DFT results

[PBEsol] Al3InP3As (Pmm2), +1.5% isotropic strain within the (001) plane: static permittivity = 11.7
[r2SCAN] bismuth indate (R-3): static permittivity = 28.6; vs experiment: BiInO3 (Pnma): static permittivity 45 (film, impedance analyser)
[r2SCAN] copper(I) tetrathiophosphate (Pmn2_1), -0.5% isotropic strain within the (010) plane: static permittivity = 9.9
[PBEsol] AgBiO2 (C2/m): static permittivity = 22.9
[r2SCAN] MgCaBaTe3 (Cmcm): static permittivity = 12.3
[PBEsol] SrSiN2 (Cmce): static permittivity = 16.3
[PBEsol] Ga2SeTeS (Cc) (remark: doubtful): static permittivity = 12.5
[r²SCAN+D4] LiLa2CuO2S2 (P-4m2), +1.6% biaxial strain in the (100) plane: static permittivity = 19.6